DFT results

Hf2NiSi2 in Immm, on the lattice of Hf2PdSi2 by PBEsol+DMFT -> calculated energy band gap 0.00 eV
Al2 In3 N2 P3 in No. 160 by LDA -> calculated energy band gap 0.00 eV
At4 Hg1 In1 in No. 82 by r²SCAN -> calculated energy band gap 0.00 eV
lead(II) oxide (PbO) in No. 62, at 2 GPa by DD-r2SCANH+SOC -> calculated energy band gap 2.57 eV [measured: PbO (phase not stated) at ambient pressure: band gap 2.8 eV]
Au1 Br1 O2 Sr2 in No. 166 by r2SCANh -> calculated energy band gap 3.68 eV
antiperovskite Mg$_{3}$NSb, -1.6% biaxial strain in the (001) plane by GGA-PBEsol -> calculated energy band gap 0.74 eV [measured: Mg3NSb (Pm-3m): smallest direct gap 1.3 eV (film, 295 K, optical absorption onset)]
AlGe in P-1 by HSE (remark: doubtful) -> calculated energy band gap 0.30 eV
Au1 Ga2 La1 Zn1 in No. 119, on the lattice of LaCuZnGa2 by HSE12+SOC -> calculated energy band gap 0.00 eV
Ce1 Na1 S2 in No. 166 by HSE03 -> calculated energy band gap 2.14 eV
wurtzite zinc oxide in No. 186, +3.6% shear strain between [1-100] and [11-20] by r2SCANh -> calculated energy band gap 2.07 eV [measured: unstrained ZnO (P63mc): band gap 3.2 eV (300 K)]
C4 Ge1 Mo1 W2 in No. 156, +1% biaxial strain in the (11-20) plane by HSE -> calculated energy band gap 0.00 eV
Be2 Hg2 S1 Te3 in No. 25, -1% biaxial strain in the (001) plane by GW (G0W0@PBE) -> calculated energy band gap 0.61 eV
Ag1 Ga1 Pt2 in No. 139 by HSE -> calculated energy band gap 0.00 eV
In2 Li2 S3 Se1 in No. 5 by RS-DDH -> calculated energy band gap 3.44 eV
TlSnSe3 in P-31m by LDA -> calculated energy band gap 0.00 eV
Bi1 Ga1 O3 in No. 8 by HSEsol -> calculated energy band gap 3.33 eV
C1 Cl1 O2 Pb1 in No. 12, +1% biaxial strain in the (010) plane by GGA-PBEsol -> calculated energy band gap 2.76 eV
Cu1 Nb2 Sb3 in No. 115, -0.75% uniaxial strain along [001] by MN12-SX -> calculated energy band gap 0.00 eV
Mg2 Pt1 in No. 15 by HSE -> calculated energy band gap 0.00 eV
K1 S2 Sb1 in No. 164 by HISS -> calculated energy band gap 1.45 eV [measured: K1 S2 Sb1 (C2/c): band gap 1.67 eV (polycrystal, 300 K, database entry flagged as not calculated)]
cubic Laves phase TiCo$_{2}$, +1.8% shear strain between [001] and [110] by r2SCAN+rVV10 -> calculated energy band gap 0.00 eV
Bi2 O1 Pb4 in No. 139 by HSE -> calculated energy band gap 0.00 eV
Au1 Li1 Zr1 in No. 107 by HSE -> calculated energy band gap 0.00 eV
Al2 As3 In2 Sb1 in No. 8 by LDA -> calculated energy band gap 0.35 eV